DFT results

Calculations on BaIn2 [P6/mmm] with PET-OMAD-S (machine-learned potential) yield a lowest optical phonon at the zone centre (negative if imaginary) of 20.98 cm⁻¹. Calculations on Ga₄Al₂As₃Sb₃ [P3m1] (-3% (0001) biaxial strain) with N12-SX yield a calculated band gap of 0.6 eV. With DFT (PBEsol), we obtain for Mn₄PtNi₅ [C2/m] a volume of 12 Å³ per atom. Calculations on HfMo₃Se₂Te₆ [P3m1] with BEEF-vdW yield a volume of 27 Å³ per atom. Calculations on SrSnTeO₆ [P312] with hybrid DFT (HSE06) yield an electron effective mass of 0.42 electron masses. Calculations on Ti2GaN [P63/mmc] (+0.75% uniaxial strain along [0001]) with DFT (r2SCAN) yield a mean transverse strain of -0.189 %. With DFT (PBEsol), we obtain for In₂Ge₂O₇ [C2/m] (under an applied pressure of 9 GPa) a transverse speed of sound in a polycrystal of 2.852 km/s and an elastic Debye temperature of 414.9 K. Calculations on ZnSnSSe [P63mc] (+1% biaxial strain in the (0001) plane, other dimensions held) with MS-PBEl yield an electron effective mass of 0.45 electron masses. Calculations on FeCoNi₂ [Imm2] with PET-OMat-S (machine-learned potential) yield a formation energy of 0.0 eV per atom. Calculations on Ti₂Pt₆B [Fm3̄m] with BEEF-vdW yield a density of states within about 0.2 eV of the Fermi level of 1.317 states/eV per atom, a spin polarisation near the Fermi level of 71.11 % and a largest spin moment on one atom of 0.908 μB. When unstrained TiAu (Pm-3m) is measured, the volume is 17.23 Å³/atom (diffraction). With PET-OMAD-S (machine-learned potential), we obtain for B11 TiAu [P4/nmm] (-3% (110) biaxial strain) a volume of 16 Å³ per atom. Calculations on SrNiHgGa₂ [P4/mmm] with PBEsol+DMFT yield a largest lasting moment of a d shell in the paramagnet of 0.033 μB, a largest instantaneous moment of a d shell of 0.952 μB and a mass enhancement of the quasiparticles of 1.068. Calculations on Mg3RuPd2InPb2 [Amm2] with DFT (r2SCAN) yield a volume of 19 Å³ per atom. With DFT (PBEsol), we obtain for Co₃Ir₂Si₅ [C2/m] a volume of 12 Å³ per atom. With DFT (r2SCAN), we obtain for Zr₂NbMn₂ [Immm] a volume of 17 Å³ per atom. With DFT (LDA), we obtain for TaIrCo₄ [F4̄3m] (+0.75% (001) biaxial strain) a density of states within about 0.2 eV of the Fermi level of 1.770 states/eV per atom, a spin polarisation near the Fermi level of -49.57 % and a largest spin moment on one atom of 0.901 μB. With DFT (LDA), we obtain for BrI [Cmcm] (-3% biaxial strain in the (001) plane) (remark: doubtful) a hole mass (harmonic mean over directions) of 1.634 m_e. Calculations on NbS [P6̄m2] (+1.5% (0001) biaxial strain) with PBEsol+DMFT yield a largest lasting moment of a d shell in the paramagnet of 0.111 μB, a largest instantaneous moment of a d shell of 1.721 μB and a mass enhancement of the quasiparticles of 1.122. Calculations on YOH [F4̄3m] (in the LaOH lattice) with DFT (PBEsol) yield a mean distance to the nearest neighbour of 2.432 Å and a mean distance from the Y site to its 8 nearest neighbours of 2.432 Å. With DFT (r2SCAN), we obtain for Cu₅AuSn₂ [Amm2] a lattice constant a of 4.290 Å, a lattice constant b of 5.723 Å, a lattice constant c of 9.805 Å, a density of 10.38 g/cm³, a mean distance to the nearest neighbour of 2.642 Å and a shortest distance from Sn to its first shell of neighbours of 2.687 Å. With HSEsol, we obtain for C₄H₉N₇ [P2₁/m] (under an applied pressure of 8 GPa) a calculated band gap of 5.6 eV. Calculations on TiMo5Ge2 [P-4m2] with DFT (r2SCAN) yield a density of states within about 0.2 eV of the Fermi level of 0.449 states/eV per atom. Measurements on unstrained BiFeO3 (R3c) find a volume of 12.47 Å³/atom (295 K, diffraction). Calculations on rhombohedral BiFeO₃ (-1% (112̄0) biaxial strain) with DFT (PBEsol) yield a volume of 12 Å³ per atom. With hybrid DFT (HSE06), we obtain for MgLa₃Ru [Pm3̄m] (+1% (001) biaxial strain) a density of states within about 0.2 eV of the Fermi level of 0.602 states/eV per atom. Experimentally, UAsS (P4/nmm) has an ordered moment of 1.24 μB (for U, 4 K, neutron powder diffraction). Calculations on UAsS [I4/mmm] with DFT (PBEsol) yield a density of states within about 0.2 eV of the Fermi level of 1.643 states/eV per atom, a spin polarisation near the Fermi level of 74.94 % and a largest spin moment on one atom of 1.791 μB. Calculations on Ba₄P₂S [Fd3̄m] with r²SCAN-L yield a formation energy of -1.4 eV per atom. Calculations on Cs3K2AgSb2 [R-3m] (-3.6% biaxial strain in the (10-10) plane) with hybrid DFT (HSE06) yield a calculated band gap of 1.7 eV. Calculations on HgCdSSe [P3m1] with DFT (r2SCAN) yield a volume of 28 Å³ per atom. Calculations on SnSc2Se2Te2 [C2] (Imm2 order) with hybrid DFT (HSE06) yield a volume of 28 Å³ per atom. With N12, we obtain for tetragonal SrSnO₃ [I4/mcm] (+1.5% (001) biaxial strain) an electron effective mass of 0.30 electron masses. With HSE06+BSE, we obtain for Sr₂B₂SiO₇ [P4̄2₁m] a refractive index at 589 nm with excitons of 1.790. With hybrid DFT (HSE06), we obtain for CaYCo2Ga [Imm2] a calculated band gap of 0.0 eV.